{"compound": "Cl1 In1 S4 Sb2", "space_group": "C2/m, #12", "method": "vdW-DF3-opt2", "E_form [eV atom⁻¹]": -0.6}
{"compound": "B3 Ca5 F1 O9", "space_group": "Cm, #8", "method": "rVV10", "E_form [eV atom⁻¹]": -3.2}
{"compound": "zincblende gallium monoarsenide", "method": "MS2", "E_form [eV atom⁻¹]": -0.4, "experiment": "formation enthalpy -17 kcal/mol (298 K)"}
{"compound": "LiZnN (lithium zinc nitride)", "space_group": "F-43m, #216", "method": "r²SCAN", "E_form [eV atom⁻¹]": -0.4, "experiment": "formation enthalpy -137 kJ/mol, or -0.475 eV/atom (powder, high-temperature oxide melt drop solution calorimetry)"}
{"compound": "TaCl4 (tantalum(IV) chloride)", "space_group": "C2/m, #12", "method": "r²SCAN", "E_form [eV atom⁻¹]": -1.6, "experiment": "formation enthalpy -705 kJ/mol (monoclinic, 298 K)"}
{"compound": "YCl3 (yttrium trichloride)", "space_group": "C2/m, #12", "method": "LAK", "E_form [eV atom⁻¹]": -2.7, "experiment": "formation enthalpy -1000 kJ/mol (single crystal, 298 K)"}
{"compound": "Ba1 O8 Se1 V2", "space_group": "Pnma, #62", "method": "PBE0", "E_form [eV atom⁻¹]": -2.2}
{"compound": "alpha-germanium(II) sulfide", "method": "HSEsol", "E_form [eV atom⁻¹]": -0.3, "experiment": "formation enthalpy -69 kJ/mol (298 K)"}
{"compound": "trigonal strontium digermanide", "method": "r2SCAN+D4", "E_form [eV atom⁻¹]": -0.6}
{"compound": "inverse spinel triiron tetraoxide", "method": "PBEsol", "E_form [eV atom⁻¹]": -1.3, "experiment": "formation enthalpy -1120 kJ/mol (298 K, thermochemical tables)"}
{"compound": "BaGd2CuO5 (Gd-211)", "space_group": "Pnma, #62", "method": "r2SCANh", "E_form [eV atom⁻¹]": -2.9}
{"compound": "pseudo-hollandite TlCr5Se8", "method": "AM05", "E_form [eV atom⁻¹]": -0.5}
{"compound": "B2 Co3 Y1", "space_group": "P6/mmm, #191", "method": "PBE+D3", "E_form [eV atom⁻¹]": -0.5}
{"compound": "Ag1 Zr2", "space_group": "I4/mmm, #139", "method": "RPBE", "E_form [eV atom⁻¹]": -0.1}
{"compound": "spinel Yb2CdS4", "method": "BLYP", "E_form [eV atom⁻¹]": -1.4}
{"compound": "TeCl4", "space_group": "C2/c", "method": "r²SCAN", "E_form [eV atom⁻¹]": -0.7, "experiment": "formation enthalpy -322.8 kJ/mol, or -0.6691 eV/atom (298 K)"}
{"compound": "cubic SrTiO3", "space_group": "Pm-3m", "method": "MS2", "E_form [eV atom⁻¹]": -3.3, "experiment": "formation enthalpy -400.9 kcal/mol (298 K)"}
{"compound": "enargite-type copper(I) tetrathiophosphate", "method": "r²SCAN", "E_form [eV atom⁻¹]": -0.4}
{"compound": "L21 Mn2VAl", "system": "structure relaxed at the r²SCAN level", "method": "RPA", "remark": "from α-Mn", "E_form [eV atom⁻¹]": -0.2}
{"compound": "claudetite (arsenious oxide)", "space_group": "P21/c, #14", "method": "PET-OMat (a learned potential that was trained on PBE), at its own relaxed structure and not DFT's", "E_form [eV atom⁻¹]": -1.2, "experiment": "formation enthalpy -313 kcal/mol for As4O6, or -1.36 eV/atom (monoclinic, 298 K)"}
{"compound": "As1 Na1 S2", "space_group": "P21/c, #14", "method": "SCAN", "E_form [eV atom⁻¹]": -0.7}
{"compound": "half-Heusler HfPdSn", "method": "optB88-vdW", "E_form [eV atom⁻¹]": -0.7}
{"compound": "Eu3Fe5O12 (EuIG)", "space_group": "Ia-3d, #230", "method": "revPBE+D3", "E_form [eV atom⁻¹]": -1.9}
{"compound": "rocksalt potassium hydride", "method": "optB88-vdW", "E_form [eV atom⁻¹]": -0.3, "experiment": "formation enthalpy -57.7 kJ/mol, or -0.299 eV/atom (powder, tabulated standard enthalpy of formation)"}